Simulation summary

r2SCAN+rVV10 predicts that Ba2BiNbN2 (space group C2/m) (no spin) has a theoretical density of 5.41 g cm⁻³ and an E_coh of 4.93 eV per atom.

DFT (PBE) gives Ta2MnFe5B2 (space group P4/mbm) a formation energy from the elements of -0.4 eV per atom.

r2SCAN+U predicts that K3NiF6 (tripotassium hexafluoronickelate) (space group I4/m) (remark: the magnetic order is undecided) has a max. atomic moment of 0.90 μB, a saturation magnetization of 0.07 T and an energy advantage of parallel spin alignment over the best alternative arrangement of 0.0 meV per magnetic atom.

DFT (PBE) gives Li2IrAl (space group F-43m) a theoretical density of 7.24 g cm⁻³, a decomposition energy (negative if stable) of -10 meV/atom, an E_coh of 3.97 eV per atom and a Fermi-level density of states of 0.29 per eV per atom.

r2SCAN+rVV10 predicts that α-PdCl2 (space group Pnnm) has a volume per atom of 22 A^3/atom. In experiments on it, the volume is 23.33 Å³/atom (diffraction).

r2SCAN meta-GGA gives La2Ni2I (space group C2/m) a net magnetic moment μ of 0.0 Bohr magnetons per atom.

r2SCAN meta-GGA gives KCaGa2Sn2 (space group P63/mmc) a volume per atom of 29 A^3/atom.

DFT (PBE) gives YTe (space group P63/mmc) a volume per atom of 29 A^3/atom. When YTe (Fm-3m) is measured, the volume is 28.57 Å³/atom (diffraction).

r2SCAN meta-GGA gives CaAlSi (space group P63/mmc) a volume per atom of 22 A^3/atom.

r2SCAN+U predicts that Ba3Fe2O7 (space group P3m1) has a net magnetic moment μ of 0.0 Bohr magnetons per atom.

HSE06 hybrid DFT gives Rb2AgBiI6 (space group Fm-3m) a volume per atom of 45 A^3/atom.

DFT (PBE) predicts that NaMgCoH6 (space group F-43m) has a volume per atom of 8 A^3/atom.

r2SCAN meta-GGA predicts that PdCuSn (space group Pnma) has a theoretical density of 9.91 g cm⁻³, an E_coh of 3.96 eV per atom and a Fermi-level density of states of 0.304 per eV per atom.

DFT (PBE) gives TaOCl2 (tantalum oxydichloride) (space group C2/m) a computed energy band gap of 0.8 eV.

r2SCAN+rVV10 predicts that LiBF4 (lithium borofluoride) (space group R-3) has a modulus of rigidity of 4.2 GPa and an elastic modulus of 10.6 GPa.

DFT (PBE) gives LaCo3NiB4 (space group P2) a computed energy band gap of 0.0 eV.